DFT results

Formula, Symmetry, Functional, Computed band-gap energy [eV], measured
CoWI5, "Cmme, orthorhombic", r²SCAN+U+rVV10, 2.2, -
chalcopyrite magnesium silicon arsenide, -, HSE06, 1.8, band gap = 1.83 eV
LiY2TeBr5, "P1, triclinic", HSE06, 2.9, -
Tl2MgSnSe4, "P42/mcm, tetragonal", HSE06, 1.1, -
Ni3Ga2Se2, R-3m, r2SCAN, 0.0, -
double perovskite Cs2AgGaBr6, -, DD-r²SCANH with spin-orbit coupling, 1.8, -
Ag2ZrSe3, "P31m, trigonal", r2SCAN, 1.1, -
TaCr2, "Fd-3m, cubic", PBE, 0.0, -
Ba2B5O9Cl, "C2, monoclinic", r2SCAN, 5.5, "Ba2B5O9Cl (Pnn2): optical gap = 6.56 eV (powder, 300 K, UV-vis-NIR diffuse reflectance)"
MgMn4Se5, "I-4, tetragonal", HSE06, 3.3, -
Ca8Mg8Ti3Si5O32, "Pm, monoclinic", r²SCANh, 6.1, -
SrIn2As2, "P63/mmc, hexagonal", HSE06, 0.3, -